Computed values

CdPt(BO₃)₂ [R3̄, rhombohedral]
functional: r²SCAN+rVV10
atomic volume: 10.2 A^3/atom

ordered LaI₂.₅Br₀.₅ [Pm, monoclinic]
functional: r²SCAN+rVV10
atomic volume: 38.0 A^3/atom

LiAgPS₃ [P3̄1m, trigonal]
functional: r²SCAN+D4
atomic volume: 18.5 A^3/atom

CaB2O4 [I-4]
functional: r²SCAN
atomic volume: 9.4 A^3/atom
measured: CaB2O4 (Pccn): volume 10.35 Å³/atom (diffraction)

SnO(OH)₂ [P1, triclinic]
functional: r²SCAN+rVV10
atomic volume: 10.4 A^3/atom

ZrRuSi [P-62m]
functional: r²SCAN
atomic volume: 15.9 A^3/atom
measured: volume 15.78 Å³/atom (diffraction)

GdWB₂ [Pnma, orthorhombic]
functional: r²SCAN
atomic volume: 13.3 A^3/atom

MgCuAs [Pnma]
functional: r²SCAN
atomic volume: 16.2 A^3/atom
measured: MgCuAs (P4/nmm): volume 16.31 Å³/atom (diffraction)

Sr₃Fe₂O₄F₄ [Imm2, orthorhombic]
functional: r²SCAN+U
atomic volume: 13.3 A^3/atom

silver aluminum selenide (AgAlSe₂) [P3m1, trigonal]
functional: HSE06
atomic volume: 21.5 A^3/atom
measured: AgAlSe2 (I-42d): volume 23.83 Å³/atom (diffraction)

BaMnO₂ [I4̄2d, tetragonal]
functional: r²SCAN
atomic volume: 16.5 A^3/atom

TiNbRu2As2 [P-4m2]
functional: GGA-PBEsol
atomic volume: 16.9 A^3/atom

NaNbN₂ [R3̄m, rhombohedral]
functional: r²SCAN
atomic volume: 11.9 A^3/atom

TlBa₂TaO₆ [Fm3̄m, cubic]
functional: r²SCAN+rVV10
atomic volume: 14.8 A^3/atom

orthorhombic YTiO₃
functional: r²SCAN
atomic volume: 11.5 A^3/atom
measured: volume 11.55 Å³/atom (293 K, diffraction)

Lu₃TeS₂Br₃ [P2₁/m, monoclinic]
functional: r²SCAN+D4
atomic volume: 30.2 A^3/atom